Formula	Symmetry	Case	Method	Remark	Result	experiment
Pt4Te5S3	-	sheet	rSCAN	doubtful	ionization energy 5.1 eV	-
SeTl(101) surface	I4/mcm	film 10.3 angstroms in thickness	PBE	doubtful: the cells may differ in a second way, such as a distortion that only some of them made, so their differences needn't come from the stated change	ionization energy 4.9 eV	-
ordered Cd₀.₅Zn₀.₂₅Hg₀.₂₅Te	Cm	-	r2SCAN	-	transverse wave speed cT in a polycrystalline solid 1.606 km/s; ΘD (elastic) 166.3 K	-
Mg7ZnO8	Cmmm	neutral Mg vacancy (site 3 of 3), 32-atom cell	mBJ	-	theoretical largest energy gap near the Fermi level 5.066 eV; theoretical occupied-unoccupied gap 0.026 eV	-
InO₆Sc₃	R3	-	LDA	doubtful: it includes the strain energy of another functional's geometry	enthalpy of formation -3.4 eV/atom	-
B20 GeRh(001) surface	-	film 4.8 angstroms in thickness	PBEsol	-	work function Φ 4.6 eV	-
CdI₂	-	substitutional Al impurity at the Cd site in a sheet, in-plane strain εxx = εyy = +2.25%, 25% Al	PBEsol	doubtful: the moment doesn't fit the electron count, so bands are partly filled on this k-mesh	total spin magnetic moment of the cell 0.891 μB; largest local magnetic moment (spin contribution) 0.200 μB	-
AsIn₃PSb(010) surface	Cm	film 4.4 angstroms in thickness	PBE	-	electron affinity (EA) 3.6 eV	-
NTi	P6̄m2	-	SevenNet-0 (machine-learned potential)	-	V/N 10 A^3/atom	NTi (Fm-3m): volume 9.49 Å³/atom (diffraction)
GeHfO₄(100) surface	Cmmm	film 13.1 angstroms in thickness	PBEsol	-	average nearest-neighbor distance 1.905 angstrom; slab thickness between the outermost nuclei 12.60 angstrom; shortest nearest-neighbor distance 1.787 angstrom	-
CdZnS2	P3m1	N substituting for S (next to 3 Cd and 1 Zn), 5.56% N	PBE	-	lattice parameter a 3.972 angstrom; c-axis lattice parameter 6.590 angstrom; avg. dopant–NN distance (4 neighbors) 2.136 angstrom; volume change per atom -2.570 %	-
L12 FeNi₃(111) surface	-	film 8.1 angstroms in thickness	vdW-DF-C09	doubtful	spin polarization ratio near the Fermi energy -65.16 %	-
ordered InSe₀.₅S₀.₅	P3̄m1	two-dimensional (2D) nanosheet, 1L	PBE+D3	doubtful	ionization energy 6.3 eV	-
AlNb	P6̄m2	-	PBEsol	doubtful: it includes the strain energy of another functional's geometry	enthalpy of formation -0.2 eV/atom	-
monoclinic NiP₂(001) surface	C2/c	film 7.3 angstroms in thickness	PBE	doubtful: it includes the strain energy of another functional's geometry	surface energy γ 1.6 J/m²	-
Y4As2S3	P-6m2	Sr substituting for Y (10-fold site), 1 in 12	PBE	doubtful: it includes the strain energy of another functional's geometry	substitutional energy 1.0 eV	-
ordered Sn₀.₅Ge₀.₅S₀.₅Se₀.₅	Pmc2₁	two-dimensional (2D) nanosheet, 4 layers thick	HSE06@PBE	-	theoretical direct band gap 1.504 eV	-
HfO₄Sn(110) surface	I4₁md	film 9.7 angstroms in thickness	r2SCAN	-	electron affinity (EA) 5.2 eV	-
AlAs₃In₂	I4̄m2	-	PBEsol	-	enthalpy of formation -0.3 eV/atom	-
Al₂AsGaPSb	P1	-	PBEsol	-	alloy formation enthalpy from the Cm parent compounds GaAl₂PAs₂ and GaAl₂PSb₂ 9.056 meV per atom	-
ordered Si₀.₅Sn₀.₁₂₅Ge₀.₃₇₅	P2₁/m	-	PBEsol	-	alloy formation enthalpy from the R3̄m parent compounds SiSn and SiGe 17.39 meV per atom	-
As₃Ca₂CsRb₄	I4/mmm	-	HSE06	-	theoretical band-gap energy 0.4 eV	-
S₅TeW₃	Cm	-	rev-vdW-DF2	-	electron band mass 0.57 m_0	-
B1 OZn(001) surface	-	film 12.8 angstroms in thickness	HSE06@PBE	-	electron affinity (EA) 4.0 eV	OZn (P63mc): electron affinity 4.2 eV (approximate value)